Computed values

Sr3GeO (Pnma) / HSE06 / calculated smallest direct gap: 0.76 eV / bandgap calculated with spin–orbit coupling (SOC): 0.71 eV / density: 4.52 g cm⁻³ / formation energy with respect to competing phases: -12 meV per atom
Ba2ThO4 (Pbam) / r2SCAN / bulk modulus B0: 93 GPa
Ag3Cu3P2S8 (P1) / r²SCAN+rVV10 / calculated bandgap: 1.47 eV [measured: Ag1.5Cu1.5PS4 (alloy, Pmn21): band gap = 2.37 eV (diffuse reflectance)]
YTa3O9 (P2_1/m) / r2SCAN / highest principal lattice thermal conductivity (LTC) at 300 K from an r2SCAN phonon BTE calculation: 8.23 W/m-K
Cu2MgGeTe4 (I-4) / r2SCAN / electronic contribution to the dielectric constant from r2SCAN: 14.13
La2O2Te (I4/mmm) / r2SCAN / a-axis lattice thermal conductivity at 300 K (r2SCAN, phonon BTE): 9.60 W/m-K / lattice contribution to the thermal conductivity along b at 300 K (Boltzmann transport, r2SCAN meta-GGA): 9.60 W/m-K / κL along c at 300 K (r2SCAN-BTE): 3.96 W/m-K / phonon mean-free-path at a normalised accumulated thermal conductivity of 0.5 at 300 K (Peierls–Boltzmann equation, r²SCAN): 25.3 nm / mean κ_lat at 300 K with no phonon–isotope scattering (r2SCAN phonon BTE): 7.86 W/m-K / 4ph scattering rate Γ_4ph normalised by the total rate for heat-carrying modes at 300 K (BTE with r2SCAN force constants): 13.2 %
BaV2O6 (C222), (011) surface / r2SCAN (remark: may be polar) / surface energy: 0.58 J/m^2
CuPt-ordered In2SbAs / r2SCAN / light transmittance τv of a layer of thickness 200 nm under daylight illumination: 0.00 % / −Re(ε)/Im(ε) at a wavelength of 555 nm: 0.00 / power reflection coefficient at 555 nm: 39 % / variation of reflectance R with polarisation at 555 nm: 1 points
Sr2Pd2Ag15 (R-3m) / r2SCAN / net magnetization: 0.00 μ_B/atom
BiRhTe (P213) / r2SCAN / electronic contribution to the dielectric constant from r2SCAN: 31.89
Fe5Al6 (Immm) / r²SCAN+DMFT at 600 K with a fixed double counting, paramagnetic, with an assumed rate for phonons / ρ (paramagnetic, DMFT, T = 600 K): 139 μΩ·cm / Seebeck coefficient S of the paramagnetic phase at T = 600 K from DMFT: -12 uV/K
CoCrO4 (Cmcm) / r²SCAN+U / average volume per atom: 11.9 Å³ per atom [measured: volume = 11.92 Å³/atom (diffraction)]
Mg2Pt3O8 (P6_3mc), temperature: 300 / r2SCAN / highest principal lattice thermal conductivity (LTC) at 300 K from an r2SCAN phonon BTE calculation: 23.10 W/m-K / mean κ_lat at 300 K with no phonon–isotope scattering (r2SCAN phonon BTE): 18.14 W/m-K / 4ph scattering rate Γ_4ph normalised by the total rate for heat-carrying modes at 300 K (BTE with r2SCAN force constants): 2.9 % / phonon mean-free-path at a normalised accumulated thermal conductivity of 0.5 at 300 K (Peierls–Boltzmann equation, r²SCAN): 92.8 nm / a-axis lattice thermal conductivity at 300 K (r2SCAN, phonon BTE): 23.10 W/m-K / lattice contribution to the thermal conductivity along b at 300 K (Boltzmann transport, r2SCAN meta-GGA): 23.10 W/m-K
monoclinic fergusonite LuNbO4 / HSE06 / average volume per atom: 11.9 Å³ per atom
cubic AlAs, gap: G0W0 / r²SCAN with the gap of G0W0@r²SCAN, with independent particles / maximum principal long-wavelength index of refraction: 2.77 / WDD single-effective-oscillator energy Eo: 5.5 eV
Dy2Pt2O7 pyrochlore / r2SCAN / highest principal lattice thermal conductivity (LTC) at 300 K from an r2SCAN phonon BTE calculation: 17.06 W/m-K
(01-15) LiAl2NbO6 surface (R3) / r2SCAN / surface energy: 1.24 J/m^2
Bi3AlS6 (P2_1/m), temperature: 300 / Boltzmann equation in r²SCAN+rVV10 / orientation-averaged phonon thermal conductivity at 300 K from r²SCAN Boltzmann transport calculations: 1.33 W/m-K / minimum over directions of the lattice thermal conductivity κl at 300 K from r2SCAN Boltzmann transport: 0.88 W/m-K / lattice thermal conductivity anisotropy ratio κ_max/κ_min at 300 K (BTE, r2SCAN): 2.39 / average relative linewidth ⟨Γ/ω⟩ at 300 K from the r2SCAN phonon Boltzmann equation: 4.43 % / coherence fraction κC/(κP + κC) at 300 K from r2SCAN BTE calculations: 19.12 %
Na2AgP (Cmcm) / phonons at Γ and the response to a field (r²SCAN) / low-frequency dielectric constant used as input to AMSET: 17.0 / effective energy of the polar optical phonons: 25 meV
(10-10) Y3GaN2 surface (P6_3/mmc) / r2SCAN / electron work function: 2.55 eV
Y3ZnN (Pnma), (001) surface / r2SCAN / surface energy: 1.38 J/m^2
Li3Au13 (Amm2) / r2SCAN / average volume per atom: 16.8 Å³ per atom
CaNiSn (P2_1/c) / r2SCAN / √⟨v_F²⟩: 4.20 10⁵ m/s
Ce3Th4O14 (C2/m) / r²SCAN+rVV10 / formation energy per atom: -4.04 eV per atom
ScNi2In2 (P-3m1) / r2SCAN / average volume per atom: 17.6 Å³ per atom
Zn2HfO4 (P4_122) / HSE06, of the electrons alone, at long wavelengths / birefringence: 0.001 / refractive index: 1.962
YZrNi2 (P2_1/m) / r2SCAN / density: 6.78 g cm⁻³ / formation energy with respect to competing phases: 5 meV per atom / atomisation energy per atom: 5.18 eV per atom / DOS at the Fermi level: 0.68 per eV per atom
BaSnS3 (Pnma) / r²SCAN+rVV10 / highest principal lattice thermal conductivity (LTC) at 300 K from an r2SCAN phonon BTE calculation: 3.84 W/m-K
CaV2O6 (Pbcn) / AMSET without the carriers' screening of phonons (r²SCAN's bands fitted to HSE06's, with spin-orbit coupling) / μe (AMSET, 900 K): 0.0 cm² V⁻¹ s⁻¹ / n-type PF_max at 900 K calculated with AMSET: 1.5 μW/(cm K²) / AMSET-predicted Seebeck coefficient α at 900 K for 10¹⁹ cm⁻³ electron doping: -596 uV/K / peak n-type ZT at 900 K with an assumed lattice thermal conductivity: 0.13 / electron drift mobility along the second-best axis at T = 900 K from AMSET: 0.0 cm² V⁻¹ s⁻¹ / Fröhlich scattering rate for electrons in the pristine material at 900 K: 942.0 per ps
Ba4GaSn3 (Pmm2) / r2SCAN / average volume per atom: 39.0 Å³ per atom
GaGeO3 (P-31m) / evGW0 from r²SCAN / evGW0 direct band gap: 5.06 eV
Sc2GeTe4 (C2/m) / AMSET without the carriers' screening of phonons (r²SCAN's bands fitted to HSE06's, with spin-orbit coupling) / polar optical phonon (POP) fraction of intrinsic hole scattering at 300 K: 98 % / AMSET p-type PF_best/PF_worst at 300 K and the optimal doping for the best axis: 4.2 / maximum p-type power factor along the best axis at 300 K from AMSET: 10.0 μW/(cm K²) / AMSET electrical conductivity at 300 K for a hole concentration of 10¹⁹ cm⁻³: 57 S/cm / hole drift mobility μ computed using AMSET at a carrier density of 10¹⁹ cm⁻³ and 300 K: 36 cm² V⁻¹ s⁻¹